DFT results

DFT-PBE gives trigonal Al2As3In (space group P3m1, no. 156) a calculated band gap of 0.66 eV. DFT-PBE gives B2 CuPd (space group Pm-3m, no. 221) (remark: doubtful) a D(E) averaged from about 0.2 eV below to about 0.2 eV above EF of 0.671 states/eV per atom. DFT-PBEsol predicts that rhombohedral CNbPV (space group R3m, no. 160) has a D(E) averaged from about 0.2 eV below to about 0.2 eV above EF of 0.579 states/eV per atom, an average Fermi velocity of 3.497 10⁵ m/s, a modulus of rigidity (Hill average) of 112.6 GPa, an E_Hill of 289.8 GPa, a C11 of 369.3 GPa and a C12 of 117.9 GPa. In the lab, In0.5Ga0.5N (alloy, wurtzite, P63mc) shows a band gap of 1.75 eV (film, 295 K, optical absorption). GLLB-SC gives trigonal ordered In0.5Ga0.5N (space group P3m1, no. 156) ((0001) biaxial strain, ε∥ = +2.4%, ε⊥ = 0) a calculated band gap of 0.91 eV. MS2 gives hcp elemental cadmium (at 1 GPa) a D(E) averaged from about 0.2 eV below to about 0.2 eV above EF of 0.216 states/eV per atom and an average Fermi velocity of 14.38 10⁵ m/s. In experiments on unstrained ZrB2 (P6/mmm), the volume is 10.18 Å³/atom (diffraction). DFT-r2SCAN gives AlB2-type zirconium boride ((11-20)-plane biaxial strain: -0.8%) an atomic volume of 10.1 A^3/atom. In the lab, unstrained ZnO (P63mc) shows a band gap of 3.37 eV (300 K). GW (G0W0@PBE) predicts that zincite (zinc monoxide) (uniaxial strain ∥ [0001]: +1%) has a calculated direct band gap of 1.801 eV. In experiments on unstrained KTaO3 (cubic perovskite, Pm-3m), the density is 7.012 g/cm³. DFT-r2SCAN predicts that KTaO3 (space group Pm-3m) (-3.6% biaxial strain in the (001) plane) has a theoretical density of 7.401 g/cm^3, a mean nearest-neighbor separation of 2.106 Å, a d_min(K–first shell) of 2.724 Å, a maximum distance from K to its first-shell neighbors of 2.796 Å and a lattice strain Δd/d0 of the (001) planes of 1.423 %. DFT-PBEsol predicts that cubic Mg3PbS4 (space group Pm-3m, no. 221) has an atomic volume of 20.0 A^3/atom. PET-OMAD-S (machine-learned potential) gives trigonal ordered Ga0.5Al0.5P (space group P3m1, no. 156) a modulus of rigidity (Hill average) of 42.53 GPa, an E_Hill of 108.3 GPa, a C11 of 141.0 GPa, a C12 of 56.09 GPa, a C13 of 39.25 GPa and a C33 of 164.9 GPa. DFT-PBEsol gives WC-type NbN (space group P-6m2) (-2% biaxial strain in the (11-20) plane) a lattice strain Δd/d0 of the (11-20) planes of 1.384 %. DFT-PBEsol predicts that D022 titanium trialuminide has an atomic volume of 15.6 A^3/atom.